Compound & Space group & System & Functional & Remark & Result & measured \\
\hline
Co$_2$FeB$_2$ & P4/mbm, tetragonal & - & OFR2 & - & density of states within about 0.2 eV of the Fermi level 0.927 states/eV per atom; spin polarisation near the Fermi level -26.61 %; largest spin moment on one atom 1.982 μB & - \\
Ti$_2$NbMo$_3$ & R$\bar{3}$m, rhombohedral & - & LDA (VWN)+SOC & - & density of states within about 0.2 eV of the Fermi level 0.683 states/eV per atom & - \\
RuPt2AgCu4 & R-3m & - & r2SCAN & - & density of states within about 0.2 eV of the Fermi level 0.502 states/eV per atom; spin polarisation near the Fermi level -57.82 %; largest spin moment on one atom 1.769 μB & - \\
MnFe$_3$Co$_2$Pt$_4$ & Pmm2, orthorhombic & using the MnFe$_3$Co$_2$Ni$_4$ cell parameters & HSE06 & - & density of states within about 0.2 eV of the Fermi level 0.333 states/eV per atom; spin polarisation near the Fermi level -35.18 %; largest spin moment on one atom 3.611 μB & - \\
Ag$_2$Cu$_3$In$_5$ & P3m1, trigonal & - & AM05 & doubtful & density of states within about 0.2 eV of the Fermi level 0.334 states/eV per atom & - \\
B19 TiAu & - & [010] axis strained by +1.5%, remaining dimensions unchanged & LDA (VWN) & - & density of states within about 0.2 eV of the Fermi level 1.206 states/eV per atom; mean Fermi velocity 2.523 10⁵ m/s; spin polarisation near the Fermi level 4.76 %; largest spin moment on one atom 0.432 μB & unstrained TiAu (orthorhombic Pmma): ordered moment 0.15 μB (for Ti, neutron diffraction) \\
RuNi$_2$Cu$_3$ & Pm, monoclinic & +2% equibiaxial strain in (010), other strain components zero & HSE06 & - & density of states within about 0.2 eV of the Fermi level 0.501 states/eV per atom & - \\
Ni$_5$Ag$_3$ & Fmmm, orthorhombic & uniaxial strain ε = -3.6% along [100] & r2SCAN & - & density of states within about 0.2 eV of the Fermi level 0.855 states/eV per atom; spin polarisation near the Fermi level -67.45 %; largest spin moment on one atom 0.628 μB; energy relative to the unstrained cell 9.578 meV/atom; uniaxial stress, positive in tension -6.700 GPa & - \\
Y3PdIn5 & P-62m & - & PBEsol & - & density of states within about 0.2 eV of the Fermi level 0.310 states/eV per atom; shear modulus (Hill average) 48.43 GPa; Young's modulus (Hill average) 120.7 GPa; elastic constant C11 134.6 GPa; elastic constant C12 48.58 GPa; elastic constant C13 55.78 GPa & - \\
La$_4$O$_3$ & I4/mmm, tetragonal & -1% (001) biaxial strain & PBEsol & - & density of states within about 0.2 eV of the Fermi level 0.632 states/eV per atom; energy relative to the unstrained cell 2.464 meV/atom; mean in-plane stress, positive in tension -2.238 GPa & - \\
Cu3In2Sb & P4/mmm & - & HSE06 & - & density of states within about 0.2 eV of the Fermi level 0.284 states/eV per atom & - \\
Hf$_6$NiGa$_2$ & P$\bar{6}$2m, hexagonal & - & LDA & - & density of states within about 0.2 eV of the Fermi level 1.069 states/eV per atom & - \\
La$_2$Pt$_4$Al$_3$Si & P$\bar{4}$m2, tetragonal & - & rVV10 & - & density of states within about 0.2 eV of the Fermi level 0.578 states/eV per atom & - \\
Sc$_2$Ti$_6$N & Fm$\bar{3}$m, cubic & uniaxial strain ε = +3% along [001] & r2SCAN & - & density of states within about 0.2 eV of the Fermi level 1.251 states/eV per atom; energy relative to the unstrained cell 2.252 meV/atom; uniaxial stress, positive in tension 1.447 GPa & - \\
Pt$_8$Ni & I4/mmm, tetragonal & - & rMS-RPBEl & - & density of states within about 0.2 eV of the Fermi level 1.355 states/eV per atom; spin polarisation near the Fermi level -30.27 %; largest spin moment on one atom 1.079 μB & - \\
Zn$_2$GaAl & C2/m, monoclinic & +2.4% (001) biaxial strain & r2SCAN & doubtful: the k-mesh, or the interpolation on it, may be too coarse & density of states within about 0.2 eV of the Fermi level 0.292 states/eV per atom; mean Fermi velocity 13.96 10⁵ m/s & - \\
AgCu2GaTe4 & I-42m & -1% biaxial strain in the (001) plane & HSE06 & - & density of states within about 0.2 eV of the Fermi level 0.540 states/eV per atom & - \\
YZnAl & P6$_3$/mmc, hexagonal & -1.2% (0001) biaxial strain & LDA & doubtful: the average over energy may be far from the value at the Fermi level itself, and can even change the other way & density of states within about 0.2 eV of the Fermi level 0.589 states/eV per atom & - \\
LaGaAsBi & C222$_1$, orthorhombic & external pressure of 2 GPa & PBEsol & - & density of states within about 0.2 eV of the Fermi level 0.090 states/eV per atom & - \\
Nb2W3Mo4 & P-3m1 & - & WC & - & density of states within about 0.2 eV of the Fermi level 0.428 states/eV per atom & - \\
SiZr$_2$N & Immm, orthorhombic & - & LDA & - & density of states within about 0.2 eV of the Fermi level 0.567 states/eV per atom; mean Fermi velocity 3.509 10⁵ m/s & - \\
Pb$_4$Rh$_2$Au$_2$CN & I4/mmm, tetragonal & - & PBEsol & doubtful & density of states within about 0.2 eV of the Fermi level 0.438 states/eV per atom & - \\
CrPd$_5$P & P4/mmm, tetragonal & - & r2SCAN & - & density of states within about 0.2 eV of the Fermi level 0.607 states/eV per atom; spin polarisation near the Fermi level 73.26 %; largest spin moment on one atom 3.262 μB & - \\
CoCu$_2$ & I4/mmm, tetragonal & - & LDA (VWN) & - & density of states within about 0.2 eV of the Fermi level 0.892 states/eV per atom; mean Fermi velocity 3.331 10⁵ m/s; spin polarisation near the Fermi level -58.96 %; largest spin moment on one atom 1.519 μB & - \\
TiTa$_2$Mo & F$\bar{4}$3m, cubic & - & LDA & - & density of states within about 0.2 eV of the Fermi level 1.512 states/eV per atom; mean Fermi velocity 4.541 10⁵ m/s & - \\
AuAg$_4$ & Immm, orthorhombic & - & r2SCAN & - & density of states within about 0.2 eV of the Fermi level 0.244 states/eV per atom & - \\
Zr$_2$CoSb & P2$_1$/m, monoclinic & - & HSE06 & - & density of states within about 0.2 eV of the Fermi level 0.482 states/eV per atom & - \\
WHf2SSe5 & Cm & on the lattice of VHf2SSe5 & optB88-vdW & - & density of states within about 0.2 eV of the Fermi level 0.533 states/eV per atom & - \\
NbPdNO & P4/nmm, tetragonal & using the NbNiNO cell parameters & PBEsol & - & density of states within about 0.2 eV of the Fermi level 0.372 states/eV per atom & - \\
Ti$_2$W$_2$Co$_2$NiPt & Cmmm, orthorhombic & -0.5% (001) biaxial strain & PBEsol & - & density of states within about 0.2 eV of the Fermi level 0.937 states/eV per atom; energy relative to the unstrained cell 0.629 meV/atom; mean in-plane stress, positive in tension -1.401 GPa & - \\
NaSn2As2 & R-3m & +1.5% uniaxial strain along [1-100] & PBEsol & - & density of states within about 0.2 eV of the Fermi level 0.320 states/eV per atom; energy relative to the unstrained cell 0.942 meV/atom; uniaxial stress, positive in tension 0.735 GPa & - \\
Ni$_2$Al$_3$ & I4/mmm, tetragonal & uniaxial strain ε = +2.4% along [100] & HSE06 & - & density of states within about 0.2 eV of the Fermi level 0.188 states/eV per atom & - \\